First-principles data

ZrO2 in P42/nmc, -1.2% biaxial strain in the (001) plane by DFT (PBEsol) → mean atomic volume 10.9 Å³ per atom; vs experimental value: unstrained ZrO2 (P42/nmc): volume 11.16 Å³/atom (diffraction)
hexagonal Al2LuScO6 in P-6m2, no. 187 by DFT (PBEsol) → mean atomic volume 11.8 Å³ per atom
FeCoB2 in Pmn21, +1.5% uniaxial strain along [010] by DFT (PBEsol) → a 2.966 angstrom, cell length b 5.293 angstrom, length of lattice vector c 3.910 angstrom, theoretical density 7.378 g cm⁻³, mean nearest-neighbor separation 1.950 angstrom, shortest Fe–neighbor distance in the first coordination shell 2.110 angstrom
trigonal ordered In0.25Ga0.75Se in P3m1, no. 156, -1.5% biaxial strain in the (0001) plane by GW (G0W0@PBE) → calculated band-gap energy 1.74 eV
In3PSb2 in I-4m2 by MACE-MPA-0 (machine-learned potential) → mean atomic volume 32.6 Å³ per atom
orthorhombic WTi2VS8 in Cmm2, no. 35, +3.6% biaxial strain in the (001) plane by DFT-LDA → DOS within ~0.4 eV of E_F 0.617 states/eV per atom, E_strained − E_unstrained 30.20 meV per atom, direction-averaged in-plane stress σ_ip (positive for tension) 7.090 GPa
tetragonal GeYInSe4 in I-4m2, no. 119 by DFT (PBEsol) (remark: doubtful) → DOS within ~0.2 eV of E_F 0.225 states/eV per atom
tetragonal BaMnAu2 in P4/mmm, no. 123, -0.5% biaxial strain in the (110) plane by DFT (PBEsol) → DOS within ~0.2 eV of E_F 0.662 states/eV per atom, mean Fermi velocity ⟨v_F⟩ 4.833 10⁵ m/s, spin polarization around the Fermi energy -42.67 %, largest local spin magnetic moment μ_spin 3.866 Bohr magnetons, E_strained − E_unstrained 0.574 meV per atom, direction-averaged in-plane stress σ_ip (positive for tension) -0.744 GPa
cubic TaGe in F-43m, no. 216 by AM05 → mean atomic volume 24.1 Å³ per atom
cubic tungsten trisulfide in Pm-3m, no. 221 by DFT (PBEsol) (remark: doubtful: it includes the strain energy of another functional's geometry) → total energy with respect to the P6/mmm structure 35.83 meV per atom
cubic Hf4Co7Ge6 in Im-3m, no. 229, +3% shear strain between [110] and [001] by DFT (PBEsol) → DOS within ~0.4 eV of E_F 0.446 states/eV per atom, E_strained − E_unstrained 5.054 meV per atom, shear stress σ_s 3.949 GPa
cubic CsLaTiNbO6 in F-43m, no. 216 by SevenNet-0 (machine-learned potential) → lowest Γ-point phonon frequency excluding acoustic modes (imaginary reported as negative) -171.7 1/cm